Calculated properties

At the HSE06 level, Ba2GeP2 (space group P21/c) shows a calculated minimum vertical gap between the valence and conduction bands of 1.18 eV.

At the r2SCAN level, Li2PtH4 (space group P4/mmm) shows a H s component of N(EF) of 0.011 per eV per atom of any kind.

At the r2SCAN level, BeSiO2(SO4) (space group #19) shows an enthalpy of formation of -2.24 eV per atom.

At the rev-vdW-DF2 level, hexaiododisilane (SiI3) (space group #148) shows a cell volume per atom of 40.7 A^3/atom. Experimentally, it has a volume of 40.90 Å³/atom (173 K, diffraction).

According to PBE, MnNiAs (space group #216) has a ρ of 7.00 g/cm3, an E_compound − E_competing phases of 24 meV/atom, a cohesive energy (E_coh) of 4.09 eV per atom and a total DOS at the Fermi energy of 0.28 per eV per atom.

According to r²SCAN+D4, LuMoO4(IO3) (space group P-1) has a cell volume per atom of 15.3 A^3/atom.

At the r²SCAN+rVV10 level, pyrophanite (MnTiO3) (space group R-3) shows a calculated minimum vertical gap between the valence and conduction bands of 1.94 eV.

At the r2SCAN level, Ra4SnSe2 (space group #141) shows an enthalpy of formation of -1.47 eV per atom.